First-principles data

Formula & Space group & observed & Theory & Remark & Average volume per atom [Å³/atom] \\
\hline
Na$_{4}$Bi$_{3}$SbSe$_{8}$ & R-3m, #166 & - & DFT (PBE) & - & 27.2 \\
Co$_{6}$Pd & C2/m, #12 & - & MACE-MPA-0 (machine-learned potential) & - & 11.7 \\
YInSc4AlN7 & Imm2 & - & PET-OMat-S (machine-learned potential) & - & 11.9 \\
TaMoC$_{2}$ & Imm2, #44 & - & DFT (PBEsol) & - & 10.7 \\
Ti2ZrNbGe2Si6 & C222 & - & PET-MAD-S 1.6 (machine-learned potential) & - & 15.2 \\
Cs & Im-3m & volume 110.45 Å³/atom (5 K, diffraction) & WC & doubtful: the pseudopotential, basis or grid may have caused an error & 80.6 \\
quartz (SiO$_{2}$) & P3$_{1}$21, #152 & volume 12.57 Å³/atom (diffraction) & DFT (PBE) & - & 13.4 \\
InGaP2 & P3m1 & - & MACE-MPA-0 (machine-learned potential) & - & 23.8 \\